DFT results

Q: What does PBE give for HoAu in Cmcm?
A: The atomic volume is 23.7 Å^3/atom.
Measurements on HoAu (Pm-3m) find a volume of 22.20 Å³/atom (diffraction).

Task: estimate the r2SCAN result for ordered W0.5Mo0.5O3 in P4mm, no. 99.
Answer: magnetization M 0.00 μ_B/atom

Q: What does PBE give for SrCa2CrO5 in I4/mcm, no. 140?
A: The theoretical minimum direct band gap is 0.90 eV.

Q: What does r2SCAN give for YRuO3 in Pnma?
A: The largest altermagnetic band splitting is 0.12 eV, the average AM spin splitting is 0.016 eV and the stabilization energy of the best altermagnetic state over the best non-altermagnetic state is 3.0 meV per magnetic atom.

Q: What does r²SCAN+D4 give for Au6SeS3 in P2?
A: The mass per unit volume is 9.05 g/cm^3.

Task: estimate the r2SCAN result for VTcBr2Cl4 in C2.
Answer: mass per unit volume 3.65 g/cm^3, decomposition energy (negative if stable) -17 meV atom⁻¹ and energy of cohesion 3.52 eV per atom

Q: What does r2SCAN give for Co2ClF5 in C2?
A: The largest altermagnetic band splitting is 0.23 eV, the average AM spin splitting is 0.052 eV and the stabilization energy of the best altermagnetic state over the best non-altermagnetic state is 13.8 meV per magnetic atom.

Q: What does r2SCAN give for Ti2CoCu in P3m1, no. 156?
A: The mass per unit volume is 6.53 g/cm^3, the decomposition energy (negative if stable) is 52 meV atom⁻¹, the energy of cohesion is 4.72 eV per atom and the DOS at the Fermi level is 0.45 per eV per atom.

Task: estimate the HSE06 result for KLuTe2 in P-3m1, no. 164.
Answer: theoretical minimum direct band gap 2.69 eV, mass per unit volume 5.55 g/cm^3 and decomposition energy (negative if stable) 15 meV atom⁻¹

Task: estimate the r²SCAN+rVV10 result for LiAgF4 in P21/c.
Answer: E_f -1.90 eV per atom

Q: What does r²SCAN+rVV10 give for HgCdAsBr in P2/m, no. 10?
A: The magnetization M is 0.00 μ_B/atom.

Q: What does r2SCAN give for Na2GeTeO6 in P-31c?
A: The bulk modulus B_0 is 94 GPa.

Q: What does PBE give for B19 TiPt in Pmma, no. 51?
A: The atomic volume is 15.7 Å^3/atom.
When TiPt (Pm-3m) is measured, the volume is 16.26 Å³/atom (diffraction).

Q: What does r2SCAN give for ZrPtP in P63/mmc, no. 194?
A: The E_f is -1.18 eV per atom.

Q: What does PBEsol give for half-Heusler ZrPdSn?
A: The theoretical band gap is 0.50 eV.

Task: estimate the r2SCAN result for UCoSi in Pnma, no. 62 (remark: the magnetic order is undecided).
Answer: magnetization M 0.00 μ_B/atom